First-principles data

According to DFT (PBE), Cu6InSn in P4/mmm (-1% equibiaxial strain in (001)) has a relative change in the (001) interplanar spacing of 1.153 %.

At the DFT (PBE) level, ordered Ge0.25Si0.75O2 in P3 (-2% equibiaxial strain in (11-20)) shows an effective mass of electrons of 0.62 m0.

At the DFT-LDA level, BePbF4 in Pnma (remark: doubtful) shows a directionally averaged hole effective mass (harmonic mean) of 2.193 m0.

At the DFT (PBEsol) level, Co3Ni2Si10 in Immm (+1.5% equibiaxial strain in (001)) shows a V/N of 12.8 A^3/atom.

At the DFT (PBEsol) level, GeGa2Te4 in I-4m2 shows a V/N of 26.5 A^3/atom.

At the CHGNet 0.3.0 (machine-learned potential) level, α-CsCl (+1.5% equibiaxial strain in (001)) shows an E_strain of 1.615 meV atom⁻¹ and an average in-plane stress (σxx + σyy)/2 (tensile > 0) of 0.459 GPa.

According to r2SCAN meta-GGA, SnGe3Si2N8 in Pm (+3.6% equibiaxial strain in (001), other strain components zero) has a calculated band gap Eg of 2.09 eV.

At the MACE-MPA-0 (machine-learned potential) level, TiMoCo4 in F-43m shows a formation enthalpy of -0.11 eV/atom.

At the MACE-MPA-0 (machine-learned potential) level, RuAl2 in Fddd shows a V/N of 13.8 A^3/atom.

According to revPBE, Ta2NbWC4 in R3m has a density of states N(E) averaged over approximately EF ± 0.2 eV of 0.344 states/eV per atom.

At the EAM (force field) level, Fe2PtNi in Pmm2 (-1% equibiaxial strain in (010)) shows an E_strain of 2.293 meV atom⁻¹ and an average in-plane stress (σxx + σyy)/2 (tensile > 0) of -3.213 GPa.

At the DFT (PBE) level, orthorhombic KNbO3 (remark: doubtful: the cell may not be fully relaxed) shows a calculated minimum direct band gap of 3.065 eV.

At the DFT (PBE) level, NbMnP in Pnma (-3% uniaxial strain along [010]) shows a density of states N(E) averaged over approximately EF ± 0.4 eV of 0.758 states/eV per atom, a spin polarization near the Fermi level of -39.60 %, a maximum site-projected spin moment of 1.255 μB, an E_strain of 3.632 meV atom⁻¹ and a uniaxial stress (+ tensile, − compressive) of -3.217 GPa. Experimentally, unstrained NbMnP (orthorhombic Pnma) has an ordered moment of 1.2 μB (for Mn, earlier magnetic structure determination).

At the PET-MAD-S 1.6+D3(BJ) (machine-learned potential) level, 4H-SnS2 shows a V/N of 23.0 A^3/atom.

According to r2SCAN+D3(BJ), ordered SnS0.6Se1.4 in P3m1 (+1.5% equibiaxial strain in (0001)) has a relative change in the (0001) interplanar spacing of -1.314 %.

According to PET-OMat-S (machine-learned potential), CdGaGeH in P3m1 has a formation enthalpy of 0.25 eV/atom.

According to DFT (PBEsol), SnBiSbSe4 in R3m (-2% [0001] uniaxial strain) has a V/N of 25.8 A^3/atom.

According to DFT-LDA, Ge2InSbTe5 in P3m1 (-0.5% [11-20] uniaxial strain) has a calculated band gap Eg of 0.00 eV.

At the PBE+D3(BJ) level, MoReS3Se in P3m1 (-2% biaxial strain in the (0001) plane) shows a V/N of 17.1 A^3/atom.

At the r2SCAN meta-GGA level, Pb2TiZrO6 in P4/mmm shows a calculated minimum direct band gap of 2.001 eV.

According to B3LYP, InGaAl2N4 in P3m1 has a calculated minimum direct band gap of 2.633 eV.

At the DFT-LDA level, InGaAsSb in Pmm2 shows a V/N of 27.7 A^3/atom.

At the HSE06@PBE level, KBiHf2O6 in Pmm2 (+3% uniaxial strain along [010], other dimensions held) shows a calculated band gap Eg of 4.66 eV.

At the DFT (PBE) level, tetrataenite (NiFe) shows a magnetization M of 1.66 μ_B/atom. When NiFe (alloy, Fm-3m) is measured, the saturation moment per atom is 1.64 μB (magnetic induction).